First-principles data

Task: estimate the PBEsol result for GaN (P4$_2$/mnm, tetragonal) (under an applied pressure of 4 GPa) (remark: without LO-TO splitting).
Answer: highest zone-center phonon frequency 749 cm-1
Experimentally, GaN (F-43m) at ambient pressure has a highest zone-centre phonon of 552 cm⁻¹.

Task: estimate the MACE-MPA-0 (machine-learned potential) result for TiPdCu2 (Pmmn).
Answer: lowest optical phonon at the zone centre (negative if imaginary) 97.20 cm⁻¹

Q: What does r2SCAN give for La$_3$PdAl$_3$Si$_2$ (P$\bar{6}$2m, hexagonal)?
A: The density of states within about 0.2 eV of the Fermi level is 0.495 states/eV per atom.

Q: What does r2SCAN give for Zr3Pt2 (P-3m1)?
A: The density of states within about 0.2 eV of the Fermi level is 0.947 states/eV per atom.